Calculated properties

| Compound | Symmetry | Method | Remark | Result | measured |
|---|---|---|---|---|---|
| A-type praseodymium(III) oxide | - | r²SCAN | 4f levels left out | calculated Eg (direct) 4.49 eV | - |
| orthorhombic TiPd martensite | - | r²SCAN+rVV10 | - | length of lattice vector a 4.490 Å; lattice constant b 2.828 Å; unit-cell parameter c 4.838 Å | a = 4.55 Å (powder, X-ray diffraction, on the paper's own axes) |
| B1 potassium fluoride | - | r²SCAN+rVV10 | - | longitudinal sound speed cl 4.89 km/s; vT 2.67 km/s; T_Debye 325 K | longitudinal speed of sound 4.641 km/s (298 K), transverse speed of sound 2.609 km/s (rock salt, 298 K, Hill average of single-crystal constants, ultrasonic pulse), Debye temperature 336 K (calorimetric, low-temperature limit) |
| SrHI3O9 | P21/c | GGA-PBEsol | - | lattice constant b 15.984 Å; unit-cell parameter c 7.308 Å; crystallographic angle β 93.10 deg | - |
| LaCuOSe | P4/nmm | vdW-DF2 | - | length of lattice vector a 4.181 Å; unit-cell parameter c 9.218 Å | a = 4.067, c = 8.797 Å (powder, X-ray diffraction) |
| beta-potassium chromate | - | r²SCANh | of the electrons alone, at long wavelengths | optical index n 1.62; birefringence 0.0183 | refractive index 1.7261 (tarapacaite, at 589 nm) |
| Re2C | No. 194 | LDA | - | length of lattice vector a 2.820 Å; unit-cell parameter c 9.779 Å | a = 2.842, c = 9.858 Å (powder XRD) |
| CeB6 | Pm-3m | rev-vdW-DF2 | - | mean atomic volume 10 Å³ per atom | volume 10.14 Å³/atom (298 K, diffraction) |
| beryllium (Be) | No. 194 | GGA-PBE | - | G_iso 158 GPa; aggregate Young's modulus 332 GPa; ν_iso 0.0522; elastic stiffness coefficient c11 315 GPa; elastic stiffness coefficient c12 28.8 GPa; elastic stiffness coefficient c13 11.6 GPa | shear modulus 147 GPa, Young's modulus 290 GPa (hcp, 298 K), Poisson's ratio 0.05 (293 K), C11 292.3 GPa (single crystal, 298 K, adiabatic), C12 26.7 GPa (hcp, single crystal, 298 K), C13 14 GPa (hcp, single crystal, 298 K) |
| praseodymium arsenide (PrAs) | No. 225 | LDA | - | length of lattice vector a 5.956 Å | a = 6 Å (NaCl type (B1)) |
| 9R-BaRuO3 | R-3m | PBEsol, harmonic, on the crystal relaxed again in that | without LO-TO splitting | ω_max(Γ) 672 cm⁻¹ | highest zone-centre phonon 625 cm⁻¹ (9-layer polytype, single crystal, 300 K, Raman scattering) |
| beryllium iodide (BeI2) | No. 142 | optB86b-vdW | - | calculated Eg (direct) 3.87 eV | - |